When SnSi7GeC (Cm) is calculated with DFT-r2SCAN, the formation energy is 0.20 eV per atom. When Bi6AuPd3Sb2 (R-3) is calculated with DFT-r2SCAN, the formation energy is -0.17 eV per atom. When Ga6La3SiGe5 (R3) is calculated with PET-OMat-S (machine-learned potential), the formation energy is -0.45 eV per atom. When Ni3PtSi4 (P2_1/m) is calculated with DFT-HSE06 (remark: doubtful: it includes the strain energy of another functional's geometry), the formation energy is -0.59 eV per atom. When SnCu3 (Pm-3m) is calculated with DFT-PBEsol, the formation energy is 0.02 eV per atom. Experimentally, SnCu3 (phase not stated) has a formation enthalpy of -8 kcal/mol (298 K). We ran TM on ZnRhSr (P4/nmm) (remark: doubtful: it includes the strain energy of another functional's geometry) and found that its formation energy is -0.28 eV per atom. We ran DFT-HSE06 on Li2O (Fm-3m) and found that its formation energy is -1.89 eV per atom. When it is measured, the formation enthalpy is -598 kJ/mol (298 K, Kubaschewski thermochemical tables). We ran DFT-HSE06 on tetragonal silver indium diselenide and found that its formation energy is -0.56 eV per atom. When it is measured, the formation enthalpy is -241.8 kJ/mol. When Zn5S2SeTe2 (I-4m2) is calculated with DFT-HSE06, the formation energy is -0.77 eV per atom. When Cs2Rb2OAt2 (I4/mmm) is calculated with r2SCAN+D4, the formation energy is -1.54 eV per atom. When BaYCo4P4 (P4/mmm) is calculated with PET-OMat-S (machine-learned potential), the formation energy is -0.93 eV per atom. When Zn2Ta3N (P4_132) is calculated with PET-OMAD-S (machine-learned potential), the formation energy is -0.56 eV per atom.